DFT results

hybrid DFT (HSE06) run on Pb3Ti2SnO9 in #25, point defect S_O (site 6 of 6), 1-in-18 replacement finished: calculated widest gap near the Fermi level = 2.392 eV, calculated gap between filled and empty levels = 2.392 eV
hybrid DFT (HSE06) run on caesium carbonate (Cs2CO3) in #14, neutral point defect v_Cs (12-fold site), simulation box of 24 atoms finished: calculated widest gap near the Fermi level = 4.765 eV, calculated gap between filled and empty levels = 0.000 eV, largest spin moment on one atom = 0.094 μB
DFT (r2SCAN) run on ordered Cd0.25Zn0.75Se0.5Te0.5 in #25 finished: calculated widest gap near the Fermi level = 1.233 eV, calculated gap between filled and empty levels = 1.233 eV
hybrid DFT (HSE06) run on lanthanum oxyorthosilicate (La2SiO5) in #14, point defect Nb_Si, 1-in-4 replacement finished: calculated widest gap near the Fermi level = 3.137 eV, calculated gap between filled and empty levels = 1.946 eV, net spin moment of the cell = 1 μB, largest spin moment on one atom = 0.339 μB; vs experiment: La2SiO5 (P21/c): optical gap 4.94 eV (undoped, indirect Tauc plot, diffuse reflectance)
hybrid DFT (HSE06) run on indium(III) arsenide (InAs) finished: calculated widest gap near the Fermi level = 0.378 eV, calculated gap between filled and empty levels = 0.378 eV; vs experiment: band gap 0.36 eV
HSE06+D3(BJ) run on CdAt2 in #12, point defect Zn_Cd, 1-in-12 replacement finished: calculated widest gap near the Fermi level = 2.000 eV, calculated gap between filled and empty levels = 2.000 eV
hybrid DFT (HSE06) run on Lu4Zr3O12 in #2 finished: calculated widest gap near the Fermi level = 5.882 eV, calculated gap between filled and empty levels = 5.882 eV
HSEsol run on ordered HfSn0.5Ge0.5O4 in #47 finished: calculated widest gap near the Fermi level = 3.438 eV, calculated gap between filled and empty levels = 3.438 eV
hybrid DFT (HSE06) run on K2CuNbS4 in #70, point defect Pb_Cu, 1-in-4 replacement finished: calculated widest gap near the Fermi level = 1.466 eV, calculated gap between filled and empty levels = 0.971 eV, net spin moment of the cell = 1 μB, largest spin moment on one atom = 0.224 μB
hybrid DFT (HSE06) run on wurtzite-derived Zn3MoN4 finished: calculated widest gap near the Fermi level = 3.280 eV, calculated gap between filled and empty levels = 3.280 eV
DFT (LDA) run on SnAl2O4 in #40, neutral point defect Cu_i, simulation box of 42 atoms finished: calculated widest gap near the Fermi level = 1.923 eV, calculated gap between filled and empty levels = 0.069 eV
DFT-PBEsol run on YSeF in P4/nmm, neutral Y vacancy, 24-atom cell (remark: doubtful) finished: calculated widest gap near the Fermi level = 1.246 eV
DFT (LDA) run on ScCuSnS3 in #11, point defect Pb_Cu, 1-in-6 replacement finished: calculated widest gap near the Fermi level = 0.275 eV, calculated gap between filled and empty levels = 0.000 eV
vdW-DF-cx run on ordered Cs2S0.5Se0.5 in #166, neutral point defect Se_S, simulation box of 24 atoms finished: calculated widest gap near the Fermi level = 1.884 eV, calculated gap between filled and empty levels = 1.884 eV
hybrid DFT (HSE06) run on W3Se2Te4 in #156 finished: calculated widest gap near the Fermi level = 0.598 eV, calculated gap between filled and empty levels = 0.598 eV
hybrid DFT (HSE06) run on Ti3SiO8 in Cm, neutral O vacancy (site 3 of 8), 36-atom cell finished: calculated widest gap near the Fermi level = 2.840 eV, calculated gap between filled and empty levels = 0.799 eV, net spin moment of the cell = 2 μB, largest spin moment on one atom = 0.660 μB
PBE0 run on ordered Hf0.5Zr0.5S1.5Te0.5 in #10 finished: calculated widest gap near the Fermi level = 0.653 eV, calculated gap between filled and empty levels = 0.653 eV
hybrid DFT (HSE06) run on CdHg2Zn3S6 in P3m1 finished: calculated widest gap near the Fermi level = 1.380 eV, calculated gap between filled and empty levels = 1.380 eV
r2SCANh run on BeZn3Te4 in P3m1 finished: calculated widest gap near the Fermi level = 2.650 eV, calculated gap between filled and empty levels = 2.650 eV
hybrid DFT (HSE06) run on BaSr3S4 in Cmmm, Cl substituting for S (next to 2 Ba and 4 Sr), 1 in 16 finished: calculated widest gap near the Fermi level = 3.323 eV, calculated gap between filled and empty levels = 0.000 eV
HSEsol run on LuAgTe2 in #164, point defect Se_Te, 1-in-18 replacement finished: calculated widest gap near the Fermi level = 1.121 eV, calculated gap between filled and empty levels = 1.121 eV
HSE06+D3(BJ) run on stibnite antimony sulfide, point defect Ca_Sb (3-fold site), 1-in-16 replacement finished: calculated widest gap near the Fermi level = 1.593 eV, calculated gap between filled and empty levels = 0.000 eV; vs experiment: undoped Sb2S3 (orthorhombic, Pnma): band gap 1.7 eV (300 K)
hybrid DFT (HSE06) run on Cd3InAlO6 in R3m finished: calculated widest gap near the Fermi level = 1.477 eV, calculated gap between filled and empty levels = 1.477 eV
hybrid DFT (HSE06) run on ordered In0.125Ga0.5Al0.375P in #6, point defect Ge_Ga (site 3 of 3), 1-in-8 replacement finished: calculated widest gap near the Fermi level = 1.718 eV, calculated gap between filled and empty levels = 0.000 eV
DD-r2SCANH run on gold monoiodide (AuI) in #70 finished: calculated widest gap near the Fermi level = 3.155 eV, calculated gap between filled and empty levels = 3.155 eV
r2SCAN+D3(BJ)-ATM run on In2GaP3 in #4, point defect Zn_Ga, 1-in-4 replacement finished: calculated widest gap near the Fermi level = 1.329 eV, calculated gap between filled and empty levels = 0.000 eV
hybrid DFT (HSE06) run on LaAgGeTe3 in #11, neutral point defect Te_Ge, simulation box of 24 atoms finished: calculated widest gap near the Fermi level = 0.685 eV, calculated gap between filled and empty levels = 0.685 eV
DFT (r2SCAN) run on magnesium metagermanate ilmenite, point defect Ru_Ge, 25% Ru doping (remark: doubtful) finished: calculated widest gap near the Fermi level = 1.705 eV; vs experiment: undoped MgGeO3 (Pbca): optical gap 5.68 eV (polycrystal, 295 K, diffuse reflectance)
hybrid DFT (HSE06) run on Ga2Se2Te in #109 finished: calculated widest gap near the Fermi level = 2.619 eV, calculated gap between filled and empty levels = 2.619 eV
mBEEF run on Rb2NaAs in P63/mmc, Te substituting for As, 1 in 8 finished: calculated widest gap near the Fermi level = 0.462 eV, calculated gap between filled and empty levels = 0.000 eV
hybrid DFT (HSE06) run on Ag4CdGe2S7 in #9, point defect Ni_Ag (site 4 of 4), 1-in-8 replacement finished: calculated widest gap near the Fermi level = 1.377 eV, calculated gap between filled and empty levels = 1.377 eV, net spin moment of the cell = 1 μB, largest spin moment on one atom = 0.939 μB
CAM-B3LYP run on double perovskite Sr2CoTeO6, point defect Mn_Co, 1-in-4 replacement finished: calculated widest gap near the Fermi level = 5.304 eV, calculated gap between filled and empty levels = 5.304 eV, net spin moment of the cell = 14 μB, largest spin moment on one atom = 4.364 μB